First-principles data

Task: estimate the vdW-DF-cx result for Sr$_2$Cu$_3$O$_5$ in Immm, #71.
Answer: calculated density 5.33 g cm⁻³, energy above the convex hull of competing phases 67 meV per atom and electronic DOS g(E$_F$) 0.31 per eV per atom

Task: estimate the r2SCAN with the coupling to phonons result for La$_6$YTh in Fm$\bar{3}$m, #225.
Answer: electronic specific heat coefficient γ calculated with r2SCAN 129.21 mJ/(mol K²)

Task: estimate the DFT-r2SCAN result for alpha-MgAgSb.
Answer: calculated VBM–CBM gap 0.24 eV
In experiments on MgAgSb (I-4c2), the band gap is 0.16 eV (estimate from experiment).

Q: What does DFT-HSE06 give for AgYS2 in Fd-3m?
A: The calculated VBM–CBM gap is 2.83 eV.

Task: estimate the DFT-r2SCAN result for MgCo3SiB in P-62m (remark: the magnetic order is undecided).
Answer: saturation magnetic polarisation J$_s$ 0.00 T and absolute value of the spin polarization at E$_F$ 0.0 %

Q: What does DFT-r2SCAN give for TlSbO$_3$ in R$\bar{3}$, #148?
A: The net spin moment is 0.00 μ_B/atom.

Q: What does DFT-r2SCAN give for Rb3LuF6 in P21/c?
A: The high-frequency relative permittivity is 2.01, the frequency of the lowest-lying optic mode at the zone centre is 32 cm-1 and the wavenumber of the highest vibrational mode at the Brillouin zone center with TO–LO splitting is 476 cm-1.

Task: estimate the DFT-r2SCAN result for B$_3$AsP$_2$ in R3m, #160.
Answer: m*$_{DOS}$,h 0.679 m_e and splitting between the top two valence bands at the VBM 0.00 eV

Q: What does HSE06, of the electrons alone, at long wavelengths give for ZnSi(BO$_3$)$_2$ in R$\bar{3}$, #148?
A: The linear birefringence is 0.087 and the optical refractive index is 1.786.

Q: What does DFT-PBEsol give for NaHf$_2$N$_3$ in Immm, #71?
A: The static relative permittivity is 72.4.

Q: What does r2SCAN+rVV10 give for BaSrTaSbO6 in R3?
A: The E$_{form}$ is -2.79 eV per atom.

Task: estimate the r2SCAN+rVV10 result for LiTiTe2 in P-3m1.
Answer: E$_{form}$ -0.98 eV per atom